First-principles data

When Cd3SeTe2 (Imm2) is calculated with MS-B86bl, the volume per atom is 33.4 Å³ per atom.
When Ga (R-3m) (at 1 GPa) is calculated with r2SCAN meta-GGA, the volume per atom is 21.3 Å³ per atom. As measured, Ga (Cmcm) at ambient pressure has a volume of 18.63 Å³/atom (220 K, diffraction).
We ran r2SCAN meta-GGA on LiIO3 (P63) (-0.8% biaxial strain in the (0001) plane) and found that its volume per atom is 13.2 Å³ per atom. When unstrained LiIO3 (P63) is measured, the volume is 13.44 Å³/atom (diffraction).
When Ti4IrPd (P4/mmm) is calculated with r2SCAN meta-GGA, the volume per atom is 15.6 Å³ per atom.
We ran r2SCAN+rVV10 on Mo3SSe3Te2 (P3m1) and found that its volume per atom is 21.8 Å³ per atom.
We ran DFT (PBEsol) on GePbSi3C4Sn (P1) and found that its volume per atom is 14.5 Å³ per atom.
When ScO2 (P-1) (+3% uniaxial strain along [001]) is calculated with r2SCAN+D3(BJ), the volume per atom is 10.9 Å³ per atom.
When Mg4YSc3Ir2 (Amm2) is calculated with r2SCAN meta-GGA, the volume per atom is 21.6 Å³ per atom.
We ran PET-OMAD-S (machine-learned potential) on Pt2CdCu (P4mm) and found that its volume per atom is 15.0 Å³ per atom.
When AlCu3 (R-3m) is calculated with MACE-MPA-0 (machine-learned potential), the volume per atom is 12.5 Å³ per atom.
We ran MACE-MPA-0 (machine-learned potential) on RuZn2 (P4/mmm) and found that its volume per atom is 17.2 Å³ per atom.
We ran r2SCAN meta-GGA on LaPt3 (Pm-3m) and found that its volume per atom is 18.7 Å³ per atom. Experimentally, it has a volume of 16.91 Å³/atom (diffraction).
We ran r2SCAN meta-GGA on Pb2AlNbO6 (Fm-3m) and found that its volume per atom is 12.1 Å³ per atom.
We ran DFT (PBEsol) on SrH2PbO2Cl2 (Cm) and found that its volume per atom is 17.3 Å³ per atom.
We ran r2SCAN+D3(BJ) on Hf2ZrSeTe5 (P3m1) and found that its volume per atom is 29.9 Å³ per atom.
When Ti2CoAl3 (P4/mmm) is calculated with HSE06 hybrid DFT, the volume per atom is 14.4 Å³ per atom.
When WCoCuAl (P4mm) is calculated with SOGGA, the volume per atom is 12.5 Å³ per atom.
We ran SCAN+rVV10 on SiO2 (P2_1) and found that its volume per atom is 14.4 Å³ per atom. As measured, SiO2 (P3121) has a volume of 12.62 Å³/atom (diffraction).
When Nb5As2P3 (P-6m2) is calculated with r2SCAN meta-GGA, the volume per atom is 16.6 Å³ per atom.
We ran r2SCAN meta-GGA on Co2Zn2Ge (P-3m1) (-0.8% uniaxial strain along [11-20]) and found that its volume per atom is 13.2 Å³ per atom.
When Ga4AlInN2As4 (P1) is calculated with HSE12, the volume per atom is 18.9 Å³ per atom.
We ran vdW-DF2 on PdSb2 (Pnnm) and found that its volume per atom is 27.4 Å³ per atom. As measured, PdSb2 (Pa-3) has a volume of 22.51 Å³/atom (diffraction).
We ran LAK on PtIn2 (Fm-3m) and found that its volume per atom is 23.2 Å³ per atom. In the lab, it shows a volume of 21.37 Å³/atom (diffraction).
We ran r2SCAN meta-GGA on Ba2ZrNbO6 (Fm-3m) and found that its volume per atom is 14.3 Å³ per atom.
When RbCN (Pmmn) is calculated with PET-MAD-S 1.6+D3(BJ) (machine-learned potential), the volume per atom is 25.7 Å³ per atom.
When VOsSb (F-43m) is calculated with DFT (PBEsol), the volume per atom is 18.2 Å³ per atom.
When TaNiCo4 (F-43m) is calculated with EAM (force field), the volume per atom is 12.2 Å³ per atom.
We ran PET-OMat-S (machine-learned potential) on LaCo2SiGe (I4mm) and found that its volume per atom is 16.7 Å³ per atom.
We ran rVV10 on ScTiO (P4/nmm) and found that its volume per atom is 13.5 Å³ per atom.
We ran optB88-vdW on Sn3S2Se4 (P-3m1) and found that its volume per atom is 25.7 Å³ per atom.
When MoRh2Pt (Cmmm) is calculated with GAM, the volume per atom is 14.8 Å³ per atom.
We ran DFT-LDA on ScAlO3 (P2_1/m) (+1.5% biaxial strain in the (100) plane) and found that its volume per atom is 11.6 Å³ per atom. Experimentally, unstrained ScAlO3 (Pnma) has a volume of 9.30 Å³/atom (293 K, diffraction).